B2 TiRu (Pm-3m), Sr substituting for Ti, 1 in 16 / MACE-MPA-0 (machine-learned potential) / substitutional energy 4.79 eV
BaAlBO$_{3}$F$_{2}$ (P6$_{3}$/m) / DD-r2SCANH / calculated largest gap near E$_{F}$ 10.71 eV / calculated highest occupied to lowest unoccupied eigenvalue gap 10.71 eV; vs experiment: BaAlBO3F2 (P-62c): optical gap 7.52 eV (UV absorption edge)
In$_{2}$MnZr$_{2}$Se$_{6}$ (C2/m) / DFT-r2SCAN / net magnetization 0.45 μ_B/atom
TiMo$_{6}$CrN$_{8}$ (P$\bar{1}$), neutral molybdenum vacancy (site 1 of 3), 32-site supercell / DFT-r2SCAN / density of electronic states g(E) within roughly 0.4 eV on either side of the Fermi level 0.361 states/eV per atom / spin polarization ratio near the Fermi energy -13.32 % / total spin magnetic moment of the cell 4.308 μB / maximum local spin moment 2.231 μB
MgPt$_{3}$ (Cmmm) / DFT-r2SCAN / density of electronic states g(E) within roughly 0.4 eV on either side of the Fermi level 0.634 states/eV per atom
Fe6PdNi5 (Cmmm), (010) surface, 15.9 Å film / DFT-HSE06 (remark: doubtful: it includes the strain energy of another functional's geometry) / γ$_{surf}$ 1.99 J/m²
TaNbWMo (F-43m), (110) surface, 9.1 Å film / DFT-r2SCAN / WF 4.66 eV
Sc$_{6}$Sb$_{2}$P (P$\bar{6}$2m) / PET-OMat-S (machine-learned potential) / c$_{44}$ 60.23 GPa / VRH Poisson's ratio 0.245
ordered La$_{4}$As$_{2.5}$P$_{0.5}$ (I$\bar{4}$), neutral lanthanum vacancy (3-fold site), 28-site supercell / DFT-HSE06 / density of electronic states g(E) within roughly 0.4 eV on either side of the Fermi level 0.663 states/eV per atom
In$_{2}$Po$_{5}$ (C2/m) / r2SCAN+D3(BJ) / electron effective mass m* 0.09 m0
Zr$_{5}$C$_{4}$N (Immm) / SCAN+rVV10 / density of electronic states g(E) within roughly 0.4 eV on either side of the Fermi level 0.157 states/eV per atom
Au$_{7}$Ag$_{2}$ (P$\bar{3}$1m), (10$\bar{1}$0)-oriented surface, 8.6 Å thick layer / DFT-HSE06 / WF 4.59 eV
Mg$_{3}$CdZn$_{2}$Se$_{6}$ (Cm) / DFT-r2SCAN / lattice parameter along the a axis 15.39 Å / cell parameter along the b axis 4.156 Å / unit cell dimension c 9.908 Å
K$_{5}$H$_{4}$F (Immm), (100)-oriented surface, 7.8 Å thick layer / DFT-HSE06 / γ$_{surf}$ 0.32 J/m²
Nb$_{3}$Co (Pm$\bar{3}$n), iridium at the cobalt position, 1/8 substitution / DFT-r2SCAN / substitutional energy -1.85 eV
RbScGeBr$_{6}$ (P312) / DFT (LDA) / calculated direct band gap 2.666 eV
MgPd3Cu2, (10-10) film, about 7 Å thick ({211} on the underlying cubic axes), with Ag for the outermost Cu / DFT-PBEsol / WF 4.65 eV
Ti$_{4}$In$_{2}$C (I4$_{1}$/amd), (001)-oriented surface, 12.7 Å thick layer / r2SCAN+rVV10 / WF 4.16 eV
digallium tetrabromide, (001) slab, ~10 Å thick / DFT (LDA) / valence band maximum below the vacuum level 6.91 eV
NbCu$_{2}$ (P6/mmm), (11$\bar{2}$0)-oriented surface, 6.4 Å thick layer / optB86b-vdW / WF 4.94 eV
SrSn$_{2}$Te$_{3}$ (C2/m) / r2SCAN+SOC / volume per atom 34.5 Å3/atom
scheelite-type BaMoO4 (I41/a), (001) surface, 12.6 Å film / DFT-HSE06 / calculated band gap E$_{g}$ 5.61 eV; vs experiment: bulk BaMoO4 (scheelite, I41/a): optical gap 4.5 eV (powder, ball-milled 5 h at 500 rpm, crystallite size 24 nm, UV-Vis absorption)
LiLaC2N4 (P21/m), Cd substituting for Li, 1 in 4 / DFT-HSE06 (remark: doubtful) / total spin magnetic moment of the cell 0.500 μB / maximum local spin moment 0.102 μB
silicon sesquitelluride, atomically thin sheet / r2SCAN+SOC / density of electronic states g(E) within roughly 0.4 eV on either side of the Fermi level 0.338 states/eV per atom